Simulation summary

[DFT-HSE06] Heusler Co2FeGa: a = 5.786 angstrom [observed: a = 5.737 Å]